Computed values

With DFT (PBEsol), we obtain for the rhombohedral bismuth(III) selenide (0001) surface (space group R3̄c) (t_film = 6.5 Å) a CBM depth below vacuum of 3.92 eV.
With r2SCAN meta-GGA, we obtain for rhombohedral Sc₈CS₄ (space group R3̄m) a lattice constant a of 7.056 Å and a lattice constant c of 17.21 Å.
Experiment gives undoped CuCNS (P63mc) a band gap of 3.6 eV. Calculations on cobalt replacing copper in hexagonal CuCNS (space group P6₃mc) (substitution level 1/8) with r2SCAN meta-GGA yield a computed largest spacing between adjacent energy levels near the Fermi level of 1.552 eV and a computed electronic gap between occupied and empty levels of 1.552 eV.
In experiments on Mg2PN3 (Cmc21), the optical gap is 5.0 eV (at an unstated temperature, by diffuse reflectance spectroscopy). With RS-DDH, we obtain for wurtzite-derived Mg₂PN₃ a computed largest spacing between adjacent energy levels near the Fermi level of 5.860 eV and a computed electronic gap between occupied and empty levels of 5.860 eV.